DFT results

We ran r²SCAN on W$_{3}$Ru$_{3}$AgAl in Pmm2, no. 25 and found that its density is 13.67 g/cm³, its mean distance to the nearest neighbour is 2.490 Å, its lattice constant a is 4.949 Å, its lattice constant b is 4.965 Å, its lattice constant c is 4.892 Å and its mean distance from the W site to its first shell of neighbours is 2.777 Å.
When W$_{2}$Nb$_{3}$C$_{5}$ in R$\bar{3}$m, no. 166 is calculated with r²SCAN, the density is 10.76 g/cm³, the mean distance to the nearest neighbour is 2.200 Å, the lattice constant a is 3.135 Å, the lattice constant c is 38.44 Å and the mean distance from the Nb site to its 6 nearest neighbours is 2.236 Å.
We ran r²SCAN on TaV$_{3}$Co$_{4}$Ge$_{4}$ in Cc, no. 9 and found that its density is 9.222 g/cm³, its mean distance to the nearest neighbour is 2.380 Å, its lattice constant a is 7.313 Å, its lattice constant b is 12.19 Å, its lattice constant c is 7.851 Å and its β of the conventional cell is 117.7 °.
We ran r2SCAN+D3(BJ) on C$_{8}$O$_{4}$S$_{2}$ in Pnnm, no. 58 and found that its density is 1.884 g/cm³, its mean distance to the nearest neighbour is 1.324 Å, its lattice constant c is 11.17 Å and its mean distance from the S site to its 2 nearest neighbours is 1.724 Å.
We ran r²SCAN on Hf$_{3}$Zr$_{3}$Ta$_{2}$N$_{2}$ in Fmmm, no. 69 and found that its density is 11.17 g/cm³, its mean distance to the nearest neighbour is 2.409 Å, its lattice constant a is 8.815 Å, its lattice constant b is 8.940 Å, its lattice constant c is 9.048 Å and its mean distance from the Hf site to its 2 nearest neighbours is 2.207 Å.
We ran GGA-PBEsol on ZrTiCrC in P$\bar{6}$m2, no. 187 and found that its density is 6.037 g/cm³, its mean distance to the nearest neighbour is 2.280 Å, its lattice constant a is 3.014 Å, its lattice constant c is 14.20 Å and its mean distance from the Ti site to its 12 nearest neighbours is 2.970 Å.
We ran GGA-PBEsol on Pd8CeLa3Cd4 in R-3m and found that its density is 9.192 g/cm³, its mean distance to the nearest neighbour is 2.793 Å, its lattice constant a is 9.247 Å, its lattice constant c is 13.60 Å and its mean distance from the Ce site to its 8 nearest neighbours is 3.012 Å.
When PbHg$_{6}$Te$_{7}$ in R3m, no. 160 is calculated with GGA-PBEsol, the density is 7.540 g/cm³, the mean distance to the nearest neighbour is 2.845 Å, the lattice constant a is 4.627 Å, the lattice constant c is 82.10 Å and the mean distance from the Hg site to its 4 nearest neighbours is 2.830 Å.
We ran r²SCAN on Zr$_{3}$RuZn$_{2}$ in I4/mmm, no. 139 (I4/mmm order with 56% unlike pairs) and found that its density is 7.762 g/cm³, its mean distance to the nearest neighbour is 2.848 Å, its lattice constant a is 4.699 Å and its lattice constant c is 19.59 Å.
We ran r²SCAN on Cd$_{3}$Mg$_{2}$SSe$_{4}$ in R3m, no. 160 and found that its density is 4.495 g/cm³, its mean distance to the nearest neighbour is 2.580 Å, its lattice constant a is 4.248 Å, its lattice constant c is 52.03 Å and its mean distance from the Mg site to its 4 nearest neighbours is 2.580 Å.
We ran r²SCAN on ZnPb4Se4Te in I4mm and found that its density is 7.586 g/cm³, its mean distance to the nearest neighbour is 2.762 Å, its lattice constant a is 4.408 Å, its lattice constant c is 30.14 Å and its mean distance from the Zn site to its 6 nearest neighbours is 2.933 Å.
We ran r²SCAN on Sr2SnSb2 in Immm and found that its density is 5.435 g/cm³, its mean distance to the nearest neighbour is 3.232 Å, its lattice constant a is 4.602 Å, its lattice constant b is 7.413 Å, its lattice constant c is 9.626 Å and its mean distance from the Sb site to its 9 nearest neighbours is 3.358 Å.
Experiment gives unstrained UNi5 (face-centered cubic, F-43m) a density of 11.31 g/cm³. When AuBe5-type UNi$_{5}$ (+2% biaxial strain in the (001) plane) is calculated with r²SCAN, the density is 11.55 g/cm³, the mean distance to the nearest neighbour is 2.477 Å, the shortest distance from U to its first shell of neighbours is 2.744 Å, the longest distance from U to its first shell of neighbours is 2.918 Å and the strain normal to the (001) plane is -2.166 %.
When C3H7NO2 in P-1 (at 2 GPa) is calculated with HSE06+D3, the density is 1.467 g/cm³, the mean distance to the nearest neighbour is 1.113 Å, the shortest distance from H to its first shell of neighbours is 1.013 Å, the longest distance from H to its first shell of neighbours is 1.089 Å and the change in volume is -13.78 %.
When LiSbO3 in R-3c is calculated with HSE, the density is 5.709 g/cm³, the mean distance to the nearest neighbour is 1.924 Å, the lattice constant a is 5.141 Å, the lattice constant c is 13.47 Å and the mean distance from the Sb site to its 6 nearest neighbours is 1.974 Å.
As measured, K2ZnS2 (Ibam) has a = 6.739 Å (300 K, powder XRD, on the paper's own axes). When K$_{2}$ZnS$_{2}$ in Ibam, no. 72 is calculated with r²SCAN, the density is 2.637 g/cm³, the mean distance to the nearest neighbour is 2.703 Å, the lattice constant a is 6.699 Å, the lattice constant b is 12.66 Å, the lattice constant c is 6.171 Å and the mean distance from the K site to its 10 nearest neighbours is 3.401 Å.